DFT results

ordered Ta₀.₅Nb₀.₅C [P6̄m2] by r2SCAN meta-GGA (remark: without LO-TO splitting) → highest optical phonon frequency at Γ 670 cm⁻¹
dicalcium nitride [R3̄m], (0001) plane strained biaxially by +0.75% by revPBE → V/N 24.6 Å3/atom; vs expt.: unstrained Ca2N (R-3m): volume = 24.02 Å³/atom (298 K, diffraction)
AlB2-type zirconium diboride by DFT (PBEsol) → mean density of states in a window of roughly ±0.4 eV centred on EF 0.100 states/eV per atom, arithmetic mean of the Voigt and Reuss shear moduli 243.0 GPa, VRH Young's modulus 551.0 GPa, elastic constant C11 586.7 GPa, elastic constant C12 56.99 GPa, elastic constant C13 129.2 GPa; vs expt.: shear modulus = 220 GPa (ceramic), Young's modulus = 503 GPa (hexagonal), C11 = 567.8 GPa (single crystal, 300 K), C12 = 56.9 GPa (single crystal, 300 K), C13 = 121 GPa (hexagonal)
ordered Ga₀.₅Al₀.₅N [P4/mmm], uniaxial strain ε = -1.5% along [110] by DFT (PBEsol) → bulk modulus K 255 GPa
half-Heusler ScNiSb by PET-OMat-S+D3(BJ) (machine-learned potential) → average κL at room temperature 15.80 W/mK, direction-averaged lattice contribution to the thermal conductivity at room temperature with every element isotopically pure 16.35 W/mK; vs expt.: thermal conductivity = 8.1 W/(m K) (295 K, measured total)
galena (lead sulfide) by PET-MAD-S 1.6 (machine-learned potential) → V/N 26.8 Å3/atom; vs expt.: volume = 25.98 Å³/atom (200 K, diffraction)
3R-copper gallium oxide by DFT (PBEsol) → bulk modulus K 167 GPa; vs expt.: bulk modulus = 202 GPa (delafossite, powder)
cadmium telluride, (001) plane strained biaxially by +2% by DFT (PBEsol) → bulk modulus K 39 GPa; vs expt.: unstrained CdTe (F-43m): bulk modulus = 42.9 GPa
ordered Ga₀.₂₅Sc₀.₂₅In₀.₅N [R3̄m] by DFT (PBEsol) → V/N 11.5 Å3/atom
copper by DFT (PBEsol) → bulk modulus K 166 GPa; vs expt.: bulk modulus = 137 GPa (fcc, 298 K)
tetragonal lanthanum dicarbide by DFT (PBEsol) → mean density of states in a window of roughly ±0.2 eV centred on EF 0.327 states/eV per atom, average vF 7.478 10⁵ m/s, arithmetic mean of the Voigt and Reuss shear moduli 36.11 GPa, VRH Young's modulus 96.89 GPa, elastic constant C11 142.6 GPa, elastic constant C12 93.29 GPa
wurtzite zinc sulfide [P6₃mc], (0001) plane strained biaxially by +0.8% by DFT (PBEsol) → E_strain 0.899 meV per atom, mean in-plane stress (negative in compression) 1.236 GPa
W₃Ag [Pm3̄m] by r2SCAN meta-GGA → ΔHf 0.59 eV/atom
alpha-quartz silica [P3₁21], (0001) plane strained biaxially by +1.2% by r2SCAN meta-GGA → computed band gap Eg 6.39 eV; vs expt.: unstrained SiO2 (quartz, P3121): band gap = 9.0 eV (approximate)
TaRuGe [P4/nmm] by r2SCAN meta-GGA → bulk modulus K 191 GPa
famatinite Cu₃SbS₄, at 12 GPa by DFT (PBEsol) → dilatation ΔV/V -10.65 %
hcp zinc [P6₃/mmc] by r2SCAN meta-GGA → product of resistivity and electron mean free path in the ab plane 11.84 10⁻¹⁶ Ω m², c-axis resistivity–mean free path product 6.982 10⁻¹⁶ Ω m²
LiMgPtSn [F4̄3m] by PET-OMAD-S (machine-learned potential) → arithmetic mean of the Voigt and Reuss shear moduli 39.11 GPa, VRH Young's modulus 102.6 GPa, elastic constant C11 110.9 GPa, elastic constant C12 80.32 GPa, elastic constant C44 71.85 GPa, ν_VRH 0.311
Ti₂CO [R3̄m], lattice fixed to that of Ti₂CN by r2SCAN meta-GGA → product of resistivity and electron mean free path in the ab plane 6.900 10⁻¹⁶ Ω m², c-axis resistivity–mean free path product 20.77 10⁻¹⁶ Ω m²
TaV2B6 [R-3m] by PET-OMAD-S (machine-learned potential) → transverse acoustic velocity vT in polycrystalline form 5.230 km/s, Debye temperature from elastic constants 850.8 K
Ta₂RhCu [I4/mmm] by DFT (PBEsol) → ΔHf -0.16 eV/atom
ordered Na₀.₇₅Li₀.₂₅ [Fm3̄m] by DFT (PBE) → V/N 32.3 Å3/atom
indium phosphide, (001)-plane biaxial strain: -1.5%, cell clamped out of plane by DFT (PBEsol) → E_strain 5.447 meV per atom, mean in-plane stress (negative in compression) -2.365 GPa
MgBe₂N₂ [P3̄m1] by HSE06@PBE → computed band gap Eg 5.43 eV
AlB2-type HfB2 [P6/mmm], +3% shear strain between [1-100] and [11-20] by r2SCAN meta-GGA → mean density of states in a window of roughly ±0.2 eV centred on EF 0.095 states/eV per atom, Drude plasma energy ħω_p averaged over directions 4.735 eV, directionally averaged resistivity–mean free path product 22.41 10⁻¹⁶ Ω m², E_strain 7.664 meV per atom, shear stress 8.326 GPa
NbSiAs [P4/nmm], at 4 GPa by r2SCAN meta-GGA → mean density of states in a window of roughly ±0.2 eV centred on EF 0.174 states/eV per atom, Drude plasma energy ħω_p averaged over directions 2.216 eV, ħω_p,ab 2.288 eV, ħω_p,c 2.064 eV, directionally averaged resistivity–mean free path product 47.63 10⁻¹⁶ Ω m², product of resistivity and electron mean free path in the ab plane 43.92 10⁻¹⁶ Ω m²
ordered HgTe₀.₇₅Se₀.₂₅ [P4̄3m] by DFT (PBE) → V/N 35.4 Å3/atom
NbRe₂ [P3̄m1] by DFT (PBEsol) (remark: without LO-TO splitting) → highest optical phonon frequency at Γ 238 cm⁻¹
InAuPdAg [P3m1] by r2SCAN meta-GGA → V/N 20.6 Å3/atom
thiogallate-type cadmium thioaluminate by r2SCAN meta-GGA → V/N 22.7 Å3/atom; vs expt.: volume = 22.82 Å³/atom (diffraction)
ordered AlP₀.₇₅As₀.₂₅ [P4̄m2] by DFT (PBEsol) → mh* (harmonic average over directions) 0.330 m_e, arithmetic mean of the Voigt and Reuss shear moduli 44.15 GPa, VRH Young's modulus 112.5 GPa, elastic constant C11 151.1 GPa, elastic constant C12 35.44 GPa
MgCd5 [P-62m] by PET-OMAD-S (machine-learned potential) (remark: doubtful: it relaxed to a cell whose proportions differ from the given one's by over 8%) → V/N 20.5 Å3/atom